{"compound": "YNiGe2", "space_group": "Immm", "method": "r²SCAN", "V/N [Å³ per atom]": 17.5}
{"compound": "Cr2Mn3Ni9P7", "space_group": "P-6", "method": "r²SCAN", "V/N [Å³ per atom]": 11.5}
{"compound": "Na3Al(BO3)2", "space_group": "P-3m1", "method": "r²SCAN", "V/N [Å³ per atom]": 10.6}
{"compound": "KReCl5", "space_group": "C2/c", "method": "r²SCAN", "V/N [Å³ per atom]": 29.1}
{"compound": "Co3Al", "space_group": "Fm-3m", "method": "r²SCAN", "V/N [Å³ per atom]": 11.3}
{"compound": "Rh2NiSn", "space_group": "Fm-3m", "method": "r²SCAN", "V/N [Å³ per atom]": 14.5, "experiment": "volume = 14.44 Å³/atom (diffraction)"}
{"compound": "RbBiSb", "space_group": "C2/m", "method": "r2SCAN+rVV10", "V/N [Å³ per atom]": 38.9}
{"compound": "ammonia gallane", "space_group": "Pmn21", "method": "r²SCAN", "V/N [Å³ per atom]": 11.3}
{"compound": "Ce3Sb", "space_group": "Pm-3m", "method": "GGA-PBE", "V/N [Å³ per atom]": 27.1}
{"compound": "Li2Hg3Cd6S9", "space_group": "P1", "method": "r²SCAN", "V/N [Å³ per atom]": 24.3}
{"compound": "BaMg4SnSb2", "space_group": "R-3m", "method": "vdW-DF-cx", "V/N [Å³ per atom]": 29.5}
{"compound": "Cs2RhO3", "space_group": "Immm", "method": "r2SCAN+rVV10", "V/N [Å³ per atom]": 21.0}
{"compound": "LiNi2ScO4", "space_group": "Cmmm", "method": "r²SCAN", "V/N [Å³ per atom]": 9.4}
{"compound": "LiZnAl3P4", "space_group": "Fmm2", "method": "r2SCANh", "V/N [Å³ per atom]": 18.8}
{"compound": "HfAuGa", "space_group": "F-43m", "method": "r2SCANh", "V/N [Å³ per atom]": 20.0}
{"compound": "CsFeZnAs2", "space_group": "Pmma", "method": "r²SCAN", "V/N [Å³ per atom]": 25.0}